CuAu-ordered InGaP2 (space group P-4m2) by PBE -> lattice constant a 4.042 Å, lattice constant c 5.765 Å
cubic MgZn3O4 (space group Pm-3m, no. 221) by GW (G0W0 from PBE) -> calculated band gap 2.84 eV; vs experimental value: MgZn3O4 (alloy, P63mc): band gap 3.83 eV (film, optical absorption)
orthorhombic CoNiGe2(010) surface (space group Pmc2_1, no. 26), 17.8 Å thin film by PET-MAD-S 1.6 (machine-learned potential) -> surface energy 2.10 J/m²
Zr2AlC MAX phase (space group P63/mmc), B substituting for C, 12.5% B by PBE (remark: doubtful: the average over energy may be far from the value at the Fermi level itself, and can even change the other way) -> density of states within about 0.4 eV of the Fermi level 0.439 states/eV per atom
TaWGe2Si2, (100) film, about 8 Å thick (on the ordered crystal's own axes), with Pt for the outermost Ge by r2SCAN -> density of states within about 0.2 eV of the Fermi level 0.630 states/eV per atom
rhombohedral TlBiSeTe(11-20) surface (space group R3m, no. 160), 4.4 Å thin film by PBE0@PBE -> ionization energy 5.45 eV
trigonal ScGaN2(11-20) surface (space group P3m1, no. 156), 6.8 Å thin film by PBE -> electron affinity 2.51 eV
Ag (space group Fm-3m), (001) surface, 8.2 Å film by PET-OMAD-S (machine-learned potential) -> surface energy 1.15 J/m²; vs experimental value: Ag (Fm-3m): mean surface energy 1.14 J/m² (crystal-vapour)